compound  symmetry  case  method  remark  result  experiment
tetragonal LaTi2Ga2  No. 139  -  PBEsol+DMFT  -  largest lasting moment of a d shell in the paramagnet 0.544 μB; largest instantaneous moment of a d shell 1.714 μB; mass enhancement of the quasiparticles 1.434  -
NbPdPt  I4mm  -  r²SCAN  doubtful: differences from other cells or methods may come from unequal k-meshes, smearings or other settings  lowest optical phonon at the zone centre (negative if imaginary) 125.8 cm⁻¹  -
tetragonal MgHgSn2P4  No. 82  -  HSE06  -  calculated band gap 1.36 eV  -
tetragonal Cs2O8IBr  No. 119  -  r2SCAN+D3(BJ)-ATM  -  volume 20.8 Å³/atom  -
tetragonal Mg3Zr2Ru  No. 123  -  LDA  -  density of states within about 0.2 eV of the Fermi level 0.911 states/eV per atom  -
cubic MnIrCoGe  No. 216  at 12 GPa  HISS  without LO-TO splitting  highest zone-center phonon frequency 294 cm-1  -
cubic La4NiPt3Bi4  No. 215  -  r²SCAN  -  volume 27.2 Å³/atom  -
monoclinic CsRbK2Cl4  No. 10  -  PBEsol  -  shear modulus (Hill average) 8.43 GPa; Young's modulus (Hill average) 21.65 GPa; Poisson's ratio (Hill average) 0.283; longitudinal speed of sound in a polycrystal 3.235 km/s; transverse speed of sound in a polycrystal 1.779 km/s  -
rhombohedral Y3Tl3ZrTe8  No. 166  -  r²SCAN  -  hole mass (harmonic mean over directions) 0.253 m_e  -
tetragonal SiO2  No. 82  -  PBEsol  -  volume 16.2 Å³/atom  SiO2 (P3221): volume = 12.55 Å³/atom (diffraction)
monoclinic Cu2ZnSnO4  No. 12  -  PET-MAD-S 1.6 (machine-learned potential)  -  lowest optical phonon at the zone centre (negative if imaginary) 100.5 cm⁻¹; mean lattice thermal conductivity at 300 K 8.380 W/(m K); mean lattice thermal conductivity at 300 K with a single isotope of each element 8.505 W/(m K)  -
triclinic PdSe2Br6  No. 2  at 4 GPa  HSE06+D3  -  volume 25.9 Å³/atom  -
rhombohedral H4GeNCl3  No. 146  at 1 GPa  rVV10  doubtful: it relaxed to a cell whose proportions differ from the given one's by over 8%  volume 16.2 Å³/atom  -
L21 MnRh2Ge  -  -  PBEsol  without LO-TO splitting  highest zone-center phonon frequency 247 cm-1  -
orthorhombic Pd2B  No. 58  -3.6% biaxial strain in the (100) plane, other dimensions held  HSE06  -  lowest optical phonon at the zone centre (negative if imaginary) 119.8 cm⁻¹  -
K2GaYO4  P2/m  on the lattice of K2GaInO4  HISS+SOC  -  calculated smallest direct gap 5.734 eV  -
cubic PdCuZn2  No. 225  -  HSE06  -  calculated band gap 0.00 eV  -
triclinic PtSe2I6  No. 2  -  rVV10  without LO-TO splitting  highest zone-center phonon frequency 205 cm-1  -
hexagonal Ti3Ru3GeSi2  No. 189  -  PET-OMat-S (machine-learned potential)  -  bulk modulus 188 GPa  -
monoclinic LiYI4  No. 10  -  HSE06+D3  -  lattice constant a 7.529 Å; lattice constant b 4.325 Å; lattice constant c 7.422 Å; density 4.356 g/cm³; mean distance to the nearest neighbour 2.999 Å; mean distance from Y to its 6 nearest neighbours 3.024 Å  -
MnIr7  Fm-3m  -  HSE06  not the ground state; doubtful; without LO-TO splitting  highest zone-center phonon frequency 249 cm-1  -
CdZn4Se2Te3  R3m  -1% uniaxial strain along [1-100]  PET-OMat-S (machine-learned potential)  without LO-TO splitting  highest zone-center phonon frequency 213 cm-1  -
orthorhombic YLa2Al2  No. 65  -  HSE06  doubtful: it includes the strain energy of another functional's geometry  formation energy -0.31 eV/atom  -
tetragonal Ba2CaSbBr2Cl  No. 123  -  MS1  -  calculated band gap 1.37 eV  -